[PBE+D3(BJ)] 2H-PbI₂ (P3̄m1, #164), (0001) in-plane biaxial strain of -3.6%, no out-of-plane cell relaxation: electron effective mass m* = 0.29 m_0
[PET-OMat-S (machine-learned potential)] hexagonal Y₃NTe₃ (P6̄2m, #189): bulk modulus = 48 GPa
[r2SCAN] rhombohedral MgZnHfSnO₆ (R3, #146), +2.4% strain along [0001], no Poisson relaxation: average nearest-neighbor distance = 2.016 Å, shortest Mg–neighbor distance in the first coordination shell = 2.041 Å, maximum distance from Mg to its first-shell neighbors = 2.194 Å
[r2SCAN] cubic perovskite CsPbI₃: G_H = 7.89 GPa, Young's modulus E in the Hill approximation = 20.47 GPa, C11 = 40.72 GPa, C12 = 4.90 GPa, C44 = 4.22 GPa
[MACE-MPA-0 (machine-learned potential)] Au2AgInSn (P-6m2): average volume per atom = 23.3 Å³/atom
[LDA] Ge2Bi2Te5 (R3m): E_f = -0.12 eV atom⁻¹; vs lab value: Ge2Bi2Te5 (P-3m1): formation enthalpy -210 kJ/mol (powder, 298 K, EMF of concentration cells)
[PBEsol] wurtzite SiGe (P6₃mc, #186): Debye temperature derived from elastic moduli = 449.4 K
[PBE] In2Ga3AlN6 (P3m1): reciprocal of the direction-averaged inverse hole effective mass = 0.403 m_0
[LDA] hexagonal Ti₆GaPb (P6̄m2, #187): computed E_g = 0.00 eV
[PBE] wurtzite ZnTe (P6₃mc, #186), +1% equibiaxial strain in (0001): out-of-plane strain ε_⊥ for the (0001) orientation = -0.501 %
[PET-MAD-S 1.6 (machine-learned potential)] monoclinic ZrTaSi₂ (P2₁/m, #11): G_H = 103.2 GPa, Young's modulus E in the Hill approximation = 256.3 GPa
[PBEsol] Sr3HfZr2O9 (Cmmm): E_f = -3.40 eV atom⁻¹
[PBE+D3(BJ)] monoclinic HfPtS₄ (P2/m, #10): E_f = -0.99 eV atom⁻¹
[GW (G0W0 from PBE)] trigonal LaYO₃ (P3m1, #156): computed E_g = 5.51 eV
[PW91] ZnSe: computed smallest valence-to-conduction band gap at the same k-point = 1.142 eV; vs lab value: band gap 2.69 eV (bulk, UV-Vis absorption)
[PET-OMat-S (machine-learned potential)] tetragonal MnFePtNi₉ (P4mm, #99), +2.4% shear deformation between [110] and [001]: strain energy = 2.511 meV atom⁻¹, shear stress τ = 2.937 GPa
[PBEsol] tetragonal TaRu (P4/mmm, #123), -1% equibiaxial strain in (001): DOS near E_F (about ±0.2 eV) = 0.999 states/eV per atom, ⟨v_F⟩ = 5.023 10⁵ m/s
[PBEsol] O3-type NaCrS2 (R-3m), -2% biaxial strain in the (0001) plane: average volume per atom = 16.9 Å³/atom; vs lab value: unstrained NaCrS2 (R-3m): volume 17.67 Å³/atom (4 K, diffraction)
[PBE] triclinic Na₂H₄NiSe₂O₁₀ (P1̄, #2): average volume per atom = 11.2 Å³/atom
[MACE-MPA-0 (machine-learned potential)] trigonal YGaN₂ (P3m1, #156): E_f = -0.89 eV atom⁻¹
[PBE+U] orthorhombic LiLa₄VO₈ (Cmmm, #65): E_f = -3.42 eV atom⁻¹
[PBE+D3(BJ)] In5Ga3Se5S3 (Pm): computed smallest valence-to-conduction band gap at the same k-point = 0.594 eV
[MACE-MPA-0 (machine-learned potential)] rhombohedral TiAlO₃ (R3c, #161): G_H = 81.16 GPa, Young's modulus E in the Hill approximation = 214.1 GPa, C11 = 355.0 GPa, C12 = 187.1 GPa, C13 = 118.8 GPa, C33 = 260.8 GPa
[PBE+D3(BJ)] hexagonal VMoS₂Te₂ (P6̄m2, #187): DOS near E_F (about ±0.2 eV) = 0.634 states/eV per atom, spin polarisation of the electronic states near the Fermi level = -36.43 %, largest single-site spin moment (m_max) = 0.460 Bohr magnetons
[GFN1-xTB (tight binding)] GeSi2N4 (Cc), -1% biaxial strain in the (010) plane: average volume per atom = 10.7 Å³/atom
[PBE+D3] orthorhombic Ge₂N₂O (Cmc2₁, #36): reciprocal of the direction-averaged inverse hole effective mass = 1.598 m_0
[PBE] monoclinic CoGe (C2/m, #12), +4.5% shear deformation between [010] and [100]: DOS near E_F (about ±0.2 eV) = 0.563 states/eV per atom, strain energy = 8.206 meV atom⁻¹, shear stress τ = 4.290 GPa
[PET-OMat-S (machine-learned potential)] tetragonal NbAlC₂ (P4/mmm, #123): E_f = -0.01 eV atom⁻¹
[MACE-MPA-0 (machine-learned potential)] tetragonal Cs₂PdI₆ (I4/mmm, #139), +0.5% equibiaxial strain in (001): average volume per atom = 45.5 Å³/atom
[r2SCAN] orthorhombic TiWO₅ (Pmm2, #25), +0.8% uniaxial strain parallel to [010]: average volume per atom = 13.2 Å³/atom
[PBEsol] monoclinic LiCu₄BiO₄ (C2, #5), (001) in-plane biaxial strain of -1.5%, no out-of-plane cell relaxation: computed E_g = 0.80 eV
[PBE] 4H-SrMnO₃ (P6₃/mmc, #194), -4.5% equibiaxial strain in (0001) (remark: not the ground state): net magnetization = 0.60 μ_B/atom